compound	space group	case	theory	calculated lowest direct bandgap [eV]	experimental value
Sn2Ta2O7	Fd-3m	on the r2SCAN structure	an optimally tuned hybrid with spin-orbit coupling	2.91	-
forsterite (dimagnesium silicate)	Pnma, No. 62	r²SCAN-relaxed geometry	G0W0 from HSE06	8.81	band gap 7.8 eV (forsterite)
Na2CdSnS4	C2	-	HSEsol	3.00	-
Cs1 O6 Sc1 Se2	Pnma, No. 62	-	AM05	4.31	optical gap 5.2 eV (298 K, UV-vis diffuse reflectance)
P2 S6 Sn1	R3, No. 146	-	r²SCANh	2.42	-
Cu1 Nb2 Se12 Tl3	P2_1/c, No. 14	cell and ions relaxed in r2SCAN+rVV10	PBE0	2.34	-
In4 P6 S18	P2_1/c, No. 14	cell and ions relaxed in r2SCAN+rVV10	HISS	3.13	-
chalcopyrite CuGaS2	I-42d	-	PBE0	2.83	band gap 2.49 eV